Computed values

DFT (LDA) gives ordered Mg0.25Cd0.5Zn0.25Te (Cm, #8) a volume per atom of 31.0 Å^3/atom.

DFT (LDA) gives NaMgCuF6 (P312, #149) (remark: doubtful) a m_e* of 4.94 mₑ.

DFT-PBEsol gives NbZr2C (Cmcm, #63) ((010)-plane biaxial strain: +3%) an a of 3.231 Å, a cell length b of 10.66 Å, a lattice parameter c of 7.804 Å, a density ρ of 7.099 g/cm³, an average distance from each atom to its closest neighbor of 2.366 Å and a shortest C–neighbor distance in the first coordination shell of 2.204 Å.

DFT (LDA) gives PdIn (Pm-3m, #221) (ε = +1.6% along [110], all other strain components zero) a lowest zone-center optical phonon frequency (negative if imaginary) of 135.3 1/cm.

DFT-r2SCAN gives β-cristobalite SiO2 (I-42d, #122) (+1% axial strain in the [100] direction) (remark: without LO-TO splitting) a highest Γ-point phonon frequency of 1143 1/cm. Measurements on unstrained SiO2 (P42/mnm) find a highest zone-centre phonon of 966.2 cm⁻¹ (Raman).

DFT-r2SCAN predicts that LaYS3 (Cmcm, #63) has a formation energy of -2.51 eV/atom.

vdW-DF3-opt2 gives Sc6InBi2S3 (C2/m, #12) a N(E) within ~0.4 eV of E_F of 0.637 states/eV per atom.

DFT-r2SCAN predicts that LaZnSi (P-6m2, #187) has a N(E) within ~0.2 eV of E_F of 0.676 states/eV per atom and an average v_F of 3.395 10⁵ m/s.

SCAN predicts that TaRh (P4/nmm, #129) has a calculated band gap of 0.00 eV. Experimentally, TaRh (phase not stated) has a band gap of 0 eV (a metal, no gap).

DFT (LDA) predicts that bct Si (I4/mmm, #139) (-0.75% axial strain in the [001] direction) has an energy relative to the unstrained structure of 0.630 meV atom⁻¹ and a uniaxial stress (+ tensile, − compressive) of -1.288 GPa.

GFN1-xTB (tight binding) gives Zr2S (P63/mmc) (-0.75% uniaxial strain along [0001]) (remark: without LO-TO splitting) a highest Γ-point phonon frequency of 162 1/cm.

DFT-r2SCAN predicts that CuGe2Sb3 (Imm2, #44) has a volume per atom of 27.7 Å^3/atom.

optB88-vdW gives Hf4Al3 (P6/mmm, #191) a N(E) within ~0.2 eV of E_F of 0.430 states/eV per atom.

PBEsol+SOC predicts that TaWN (P31m, #157) (remark: doubtful: it includes the strain energy of another functional's geometry) has a formation energy of -0.61 eV/atom.

DFT-PBEsol gives MnFeSi8 (Cmmm, #65) a bulk modulus B of 150 GPa.

SCAN gives ordered In0.25Ga0.5Al0.25P (Pmm2, #25) a formation energy of -0.48 eV/atom.

r2SCAN+rVV10 gives YCuSi (P4/nmm, #129) a calculated band gap of 0.00 eV.

PET-OMat-S (machine-learned potential) gives TaPd2Cu (I4/mmm, #139) an isotropic shear modulus μ (Hill approximation) of 76.06 GPa, a polycrystalline Young's modulus (Hill) of 204.0 GPa, an elastic stiffness c11 of 257.8 GPa, an elastic stiffness c12 of 204.6 GPa, an elastic stiffness c13 of 168.7 GPa and an elastic stiffness c33 of 326.9 GPa.

DFT-PBEsol gives Pt3Si (Pm-3m, #221) a N(E) within ~0.2 eV of E_F of 0.365 states/eV per atom and an average v_F of 3.285 10⁵ m/s.

DFT-PBEsol gives SnO2 (Cc, #9) a calculated direct gap E_g,dir of 2.239 eV. When SnO2 (rutile, P42/mnm) is measured, the band gap is 3.5 eV.

DFT-r2SCAN gives GeSe2O6 (P21/c, #14) ((100)-plane biaxial strain: -1%) an a of 5.070 Å, a cell length b of 6.810 Å, a lattice parameter c of 8.742 Å, a density ρ of 4.325 g/cm³, an average distance from each atom to its closest neighbor of 1.734 Å and a shortest O–neighbor distance in the first coordination shell of 1.709 Å. Experiment gives unstrained GeSe2O6 (α, monoclinic, P21/c) a density of 4.336 g/cm³ (single crystal, X-ray density from lattice parameters).

DFT-r2SCAN predicts that MgCu2B2 (I4/mmm, #139) has a density ρ of 5.452 g/cm³, an average distance from each atom to its closest neighbor of 2.049 Å, an a of 3.476 Å, a lattice parameter c of 8.725 Å and a mean distance between the copper site and the 4 closest atoms of 2.215 Å.

DFT-HSE06 gives Na2LaScSeS3 (Pm, #6) a calculated band gap of 2.85 eV.

rev-vdW-DF2 predicts that Cs2AuAs (Cmcm, #63) has an orientationally averaged effective hole mass (harmonic average) of 0.835 mₑ.